mBJ predicts that PbCdSeTe (space group No. 160) (-1.5% uniaxial strain along [11-20]) has a computed direct band gap of 1.461 eV.
DFT-PBE gives Tl2MnCoBr6 (space group No. 164) (+1.5% biaxial strain in the (0001) plane) a lattice parameter a of 7.580 angstrom, a lattice constant c of 6.340 angstrom, a mass density of 5.274 g/cm³, an average nearest-neighbor distance of 2.777 angstrom, a minimum first-shell distance around Tl of 3.440 angstrom and a longest Tl bond length in the first coordination shell of 3.820 angstrom.
DFT-PBE gives Ta2NbMoCo8 (space group No. 156) (+2.4% biaxial strain in the (0001) plane) a (0001) out-of-plane strain of -1.762 %.
RPBE gives TiCu2Al (space group No. 123) a lowest ω_opt(Γ) (< 0 if imaginary) of 118.2 cm^-1.
EAM (force field) gives AlCu (space group P-1) (-1% uniaxial strain along [001]) a strain energy of 0.820 meV/atom and a uniaxial stress σ (positive in tension) of -1.673 GPa.
r2SCAN+rVV10 predicts that rhenium hexachloride (space group No. 148) (at 2 GPa) has a volume of 21.8 Å³ per atom.
DFT-PBE predicts that tetragonal perovskite lead titanate has an ε(0) of 32.9. As measured, it has a static permittivity of 200 (perovskite, approximate value).
PET-MAD-S 1.6 (machine-learned potential) gives W3GeSi5 (space group No. 44) (-1.6% biaxial strain in the (001) plane) a volume of 13.3 Å³ per atom.
GW (G0W0@PBE) predicts that wurtzite indium phosphide (space group No. 186) has a computed E_g of 1.07 eV. In experiments on InP (P63mc), the band gap is 1.42 eV (nanostructure, 300 K, photoluminescence).
DFT-PBE gives InB4N4P (space group No. 160) a volume of 8.8 Å³ per atom.
DFT-PBE predicts that Ni21Sn2P6 (space group No. 225) has a heat of formation of -0.42 eV per atom.
DFT-PBEsol predicts that DyPtBi (space group No. 216) (+3.6% biaxial strain in the (001) plane, other dimensions held) has a total magnetic moment per atom of 1.60 μ_B/atom.
DFT-PBEsol predicts that TiCo (space group No. 221) (at 4 GPa) has a volume of 12.4 Å³ per atom.
SCAN predicts that H2HgSiO4 (space group Pmc21) (remark: doubtful: it includes the strain energy of another functional's geometry) has a heat of formation of -1.44 eV per atom.
DFT (LDA) gives MgCdZn2O4 (space group No. 25) (-1% biaxial strain in the (100) plane) an electron band mass of 0.17 m0.
DFT-PBE gives ErNi4P4 (space group No. 87) a heat of formation of -0.56 eV per atom.